DFT results

protactinium nitride (PaN) [P6_3mc] by GGA-PBEsol -> E_f -1.18 eV per atom
CaFeSi2O6 [C2/c], spins ferromagnetic by GGA-PBEsol -> lattice constant a 9.935 Å, unit-cell parameter b 8.835 Å, unit-cell edge length c 5.179 Å, ρ 3.733 g/cm^3, nearest-neighbor distance averaged over all atoms 1.738 Å, conventional-cell β 103.8 °; vs observed: CaFeSi2O6 (C2/c): a = 9.843, b = 9.007, c = 5.24 Å (1.4 K, powder neutron diffraction, on the paper's own axes); CaFeSi2O6 (hedenbergite, monoclinic, C2/c): density = 3.56 g/cm³
intermetallic TiTaCo8Cu2 [R3m], -3% uniaxial strain along [0001] by EAM (force field) -> V/N 12.4 Å³ per atom
cesium yttrium tantalum oxide (Cs2YTa2O8) [P4/mmm] by r2SCAN meta-GGA (remark: doubtful: it includes the strain energy of another functional's geometry) -> E_f -2.73 eV per atom
Zr2Mo2C3Si [P63mc] by PET-MAD-S 1.6 (machine-learned potential) -> E_f -0.53 eV per atom
sodium thallium nickel fluoride (NaTl2NiF6) [Fm-3m] by PBE+U -> lattice constant a 8.408 Å
K3NaS2O8 [P-3m1] by PBE0@PBE -> calculated direct band gap 8.312 eV
cadmium bromide (CdBr2), two-dimensional structure, +0.75% biaxial strain in its plane by r2SCAN meta-GGA -> electron affinity 3.73 eV
LiCu2CoF7 [C2/c] by r2SCAN meta-GGA -> net spin moment 0.46 μB per atom
CuPt-ordered GaP0.5As0.5 [R3m] by GGA-PBE -> E_f -0.37 eV per atom
cadmium indium hafnium oxide (CdIn2HfO6) [P-6m2] by vdW-DF2 (remark: doubtful: it includes the strain energy of another functional's geometry) -> E_f -2.00 eV per atom
ordered Pt2Ge0.75Si0.25 [P-6m2] by r2SCAN meta-GGA -> density of states within about 0.4 eV of the Fermi energy 0.398 states/eV per atom
ordered Ba0.5Ca0.5Hf0.5Zr0.5O3 [Pmmm] by WC -> calculated band gap E_g 3.35 eV
β1-Ni3Si by GGA-PBE -> B_0 212 GPa
tantalum tungsten arsenide (TaWAs4) [Cmmm] by GGA-PBEsol -> density of states within about 0.2 eV of the Fermi energy 0.466 states/eV per atom
PtNi2GeSi2 [Pm] by SCAN -> calculated band gap E_g 0.00 eV
intermetallic TiTaAl2 [Pmmm], at 6 GPa by GGA-PBEsol -> lattice constant a 2.779 Å, unit-cell parameter b 4.013 Å, unit-cell edge length c 5.533 Å, ρ 7.608 g/cm^3, nearest-neighbor distance averaged over all atoms 2.752 Å, smallest first-neighbour distance of aluminum 2.737 Å
intermetallic NiAg [R-3m], +3% biaxial strain in the (11-20) plane by GGA-PBE -> V/N 14.9 Å³ per atom
intermetallic TiTaNbCo9 [P4mm], +3% biaxial strain in the (110) plane, other dimensions held by GGA-PBEsol -> density of states within about 0.4 eV of the Fermi energy 1.265 states/eV per atom, elastic strain energy 35.59 meV/atom, average in-plane stress (tensile positive) 15.93 GPa
ordered Ba0.5Sr0.5CuO2 [Amm2] by GGA-PBE -> lattice constant a 4.060 Å, unit-cell parameter b 3.840 Å, unit-cell edge length c 16.47 Å, ρ 5.383 g/cm^3, nearest-neighbor distance averaged over all atoms 2.078 Å, smallest first-neighbour distance of copper 1.882 Å
ScGa2BP4 [Pm], at 8 GPa by GLLB-SC -> hole effective mass (harmonic mean over directions) 0.589 m₀
intermetallic Pt2Al3 [P-3m1], -0.8% biaxial strain in the (0001) plane by GGA-PBEsol -> (0001) out-of-plane strain 0.592 %
lanthanum ruthenium indium silicide (La2Ru6InSi3) [Pmm2], -1.5% uniaxial strain along [001] by MACE-MPA-0 (machine-learned potential) (remark: doubtful: it relaxed to a cell whose proportions differ from the given one's by over 8%) -> elastic strain energy 0.427 meV/atom, uniaxial stress (tension positive) -0.423 GPa
bismuth cobalt nickel oxide (Bi4CoNi3O12) [P-1] by PBE+U -> E_f -1.38 eV per atom